Calculated properties

| compound | symmetry | method | remark | result | experiment |
|---|---|---|---|---|---|
| Ta | Im-3m | PET-MAD-S 1.6 (machine-learned potential) | - | average volume per atom 18.1 Å³ per atom | volume 18.01 Å³/atom (diffraction) |
| Ti<sub>2</sub>PtAl<sub>3</sub> intermetallic | Cmmm | EAM (force field) | doubtful: it relaxed to a cell whose proportions differ from the given one's by over 8%; without LO-TO splitting | top zone-centre optical mode 297 1/cm | - |